DFT results

PET-MAD-S 1.6 (machine-learned potential) gives ilmenite-type ZnGeO$_3$ (space group R-3) a lattice thermal conductivity (κ$_{xx}$ + κ$_{yy}$ + κ$_{zz}$)/3 at 300 K of 9.198 W m-1 K-1, a lattice thermal conductivity perpendicular to the c axis at 300 K of 10.20 W m-1 K-1, a phonon thermal conductivity along the c-axis at 300 K of 7.202 W m-1 K-1 and an isotopically pure lattice thermal conductivity κ$_{pure}$ at 300 K, averaged over x, y and z of 9.397 W m-1 K-1.

PET-MAD-S 1.6+D3(BJ) (machine-learned potential) gives cubic Na$_2$S a lattice thermal conductivity (κ$_{xx}$ + κ$_{yy}$ + κ$_{zz}$)/3 at 300 K of 9.221 W m-1 K-1 and an isotopically pure lattice thermal conductivity κ$_{pure}$ at 300 K, averaged over x, y and z of 9.260 W m-1 K-1.

PET-MAD-S 1.6+D3(BJ) (machine-learned potential) predicts that fluorite ThO$_2$ (uniaxial strain ε = -2.25% along [111]) has a lattice thermal conductivity (κ$_{xx}$ + κ$_{yy}$ + κ$_{zz}$)/3 at 300 K of 13.59 W m-1 K-1, a lattice thermal conductivity perpendicular to the c axis at 300 K of 12.80 W m-1 K-1, a phonon thermal conductivity along the c-axis at 300 K of 15.17 W m-1 K-1 and an isotopically pure lattice thermal conductivity κ$_{pure}$ at 300 K, averaged over x, y and z of 13.60 W m-1 K-1. Experiment gives unstrained ThO2 (Fm-3m) a thermal conductivity of 10 W/(m K) and a thermal conductivity of 13 W/(m K) (300 K, sample density 9.1 g/cm3).

PET-OMat-S+D3(BJ) (machine-learned potential) gives BN (space group F-43m) a lattice thermal conductivity (κ$_{xx}$ + κ$_{yy}$ + κ$_{zz}$)/3 at 300 K of 808.6 W m-1 K-1 and an isotopically pure lattice thermal conductivity κ$_{pure}$ at 300 K, averaged over x, y and z of 1673 W m-1 K-1. As measured, it has a thermal conductivity of 6 W/(cm K) (cubic, 300 K).

r2SCAN meta-GGA gives AgAlSe2 (space group P42/m) (remark: doubtful: two programs disagree under PBEsol) a lattice thermal conductivity (κ$_{xx}$ + κ$_{yy}$ + κ$_{zz}$)/3 at 300 K of 2.342 W m-1 K-1, a lattice thermal conductivity perpendicular to the c axis at 300 K of 1.186 W m-1 K-1, a phonon thermal conductivity along the c-axis at 300 K of 4.652 W m-1 K-1 and an isotopically pure lattice thermal conductivity κ$_{pure}$ at 300 K, averaged over x, y and z of 2.387 W m-1 K-1.

r2SCAN meta-GGA predicts that Cd3Mg3S4Te2 (space group P3m1) (remark: doubtful) has a lattice thermal conductivity (κ$_{xx}$ + κ$_{yy}$ + κ$_{zz}$)/3 at 300 K of 5.782 W m-1 K-1, a phonon thermal conductivity along the c-axis at 300 K of 3.822 W m-1 K-1 and an isotopically pure lattice thermal conductivity κ$_{pure}$ at 300 K, averaged over x, y and z of 5.947 W m-1 K-1.

r2SCAN meta-GGA gives CdZn3O4 (space group R-3m) a lattice thermal conductivity (κ$_{xx}$ + κ$_{yy}$ + κ$_{zz}$)/3 at 300 K of 5.157 W m-1 K-1, a lattice thermal conductivity perpendicular to the c axis at 300 K of 5.300 W m-1 K-1, a phonon thermal conductivity along the c-axis at 300 K of 4.872 W m-1 K-1 and an isotopically pure lattice thermal conductivity κ$_{pure}$ at 300 K, averaged over x, y and z of 5.206 W m-1 K-1.

r2SCAN meta-GGA predicts that chalcopyrite CuInS$_2$ (space group I-42d) (remark: doubtful: differences from other cells or methods may come from unequal k-meshes, smearings or other settings) has a lattice thermal conductivity (κ$_{xx}$ + κ$_{yy}$ + κ$_{zz}$)/3 at 300 K of 8.984 W m-1 K-1, a lattice thermal conductivity perpendicular to the c axis at 300 K of 8.679 W m-1 K-1, a phonon thermal conductivity along the c-axis at 300 K of 9.592 W m-1 K-1 and an isotopically pure lattice thermal conductivity κ$_{pure}$ at 300 K, averaged over x, y and z of 9.018 W m-1 K-1. Experimentally, it has a thermal conductivity of 0.037 W/(cm K) (chalcopyrite).

PET-OMAD-S (machine-learned potential) predicts that Mg2SeS (space group P3m1) (1 + 1 superlattice) has a lattice thermal conductivity (κ$_{xx}$ + κ$_{yy}$ + κ$_{zz}$)/3 at 300 K of 11.42 W m-1 K-1, a lattice thermal conductivity perpendicular to the c axis at 300 K of 12.30 W m-1 K-1, a phonon thermal conductivity along the c-axis at 300 K of 9.656 W m-1 K-1 and an isotopically pure lattice thermal conductivity κ$_{pure}$ at 300 K, averaged over x, y and z of 11.95 W m-1 K-1.

PET-OMat-S (machine-learned potential) predicts that β-Si3N4 (space group P63/m) has a lattice thermal conductivity (κ$_{xx}$ + κ$_{yy}$ + κ$_{zz}$)/3 at 300 K of 150.7 W m-1 K-1, a lattice thermal conductivity perpendicular to the c axis at 300 K of 105.8 W m-1 K-1, a phonon thermal conductivity along the c-axis at 300 K of 240.4 W m-1 K-1 and an isotopically pure lattice thermal conductivity κ$_{pure}$ at 300 K, averaged over x, y and z of 157.3 W m-1 K-1. In experiments on it, the thermal conductivity is 20 W/(m K) (ceramic, 300 to 1260 K, hot-pressed, mean over range), the thermal conductivity is 69 W/(m K) (in the basal plane, 300 K) and the thermal conductivity is 180 W/(m K) (β, along c, from thermal diffusivity).

PET-MAD-S 1.6 (machine-learned potential) gives Mg$_2$Zn$_3$O$_5$ (space group R-3m) a lattice thermal conductivity (κ$_{xx}$ + κ$_{yy}$ + κ$_{zz}$)/3 at 300 K of 7.703 W m-1 K-1, a lattice thermal conductivity perpendicular to the c axis at 300 K of 8.635 W m-1 K-1, a phonon thermal conductivity along the c-axis at 300 K of 5.839 W m-1 K-1 and an isotopically pure lattice thermal conductivity κ$_{pure}$ at 300 K, averaged over x, y and z of 7.849 W m-1 K-1.

DFT (PBEsol) gives SiGeO$_4$ (space group I-4) (m/n superlattice, m = 1, n = 1) a lattice thermal conductivity (κ$_{xx}$ + κ$_{yy}$ + κ$_{zz}$)/3 at 300 K of 12.10 W m-1 K-1, a lattice thermal conductivity perpendicular to the c axis at 300 K of 13.56 W m-1 K-1, a phonon thermal conductivity along the c-axis at 300 K of 9.176 W m-1 K-1 and an isotopically pure lattice thermal conductivity κ$_{pure}$ at 300 K, averaged over x, y and z of 12.21 W m-1 K-1.

PET-MAD-S 1.6 (machine-learned potential) predicts that Ca3S2Se (space group P-3m1) (-1.2% biaxial strain in the (10-10) plane) has a lattice thermal conductivity (κ$_{xx}$ + κ$_{yy}$ + κ$_{zz}$)/3 at 300 K of 9.412 W m-1 K-1, a lattice thermal conductivity perpendicular to the c axis at 300 K of 9.987 W m-1 K-1, a phonon thermal conductivity along the c-axis at 300 K of 8.260 W m-1 K-1 and an isotopically pure lattice thermal conductivity κ$_{pure}$ at 300 K, averaged over x, y and z of 9.886 W m-1 K-1.

PET-OMAD-S (machine-learned potential) predicts that AlB$_2$N$_3$ (space group Imm2) (at p = 6 GPa) has a lattice thermal conductivity (κ$_{xx}$ + κ$_{yy}$ + κ$_{zz}$)/3 at 300 K of 150.4 W m-1 K-1 and an isotopically pure lattice thermal conductivity κ$_{pure}$ at 300 K, averaged over x, y and z of 158.7 W m-1 K-1.

PET-OMat-S+D3(BJ) (machine-learned potential) gives ScGaN2 (space group R-3m) a lattice thermal conductivity (κ$_{xx}$ + κ$_{yy}$ + κ$_{zz}$)/3 at 300 K of 10.77 W m-1 K-1, a lattice thermal conductivity perpendicular to the c axis at 300 K of 11.44 W m-1 K-1, a phonon thermal conductivity along the c-axis at 300 K of 9.447 W m-1 K-1 and an isotopically pure lattice thermal conductivity κ$_{pure}$ at 300 K, averaged over x, y and z of 10.83 W m-1 K-1.

r2SCAN meta-GGA gives ZnAl$_2$Se$_4$ (space group I-42m) a lattice thermal conductivity (κ$_{xx}$ + κ$_{yy}$ + κ$_{zz}$)/3 at 300 K of 9.878 W m-1 K-1, a lattice thermal conductivity perpendicular to the c axis at 300 K of 10.45 W m-1 K-1, a phonon thermal conductivity along the c-axis at 300 K of 8.734 W m-1 K-1 and an isotopically pure lattice thermal conductivity κ$_{pure}$ at 300 K, averaged over x, y and z of 10.31 W m-1 K-1.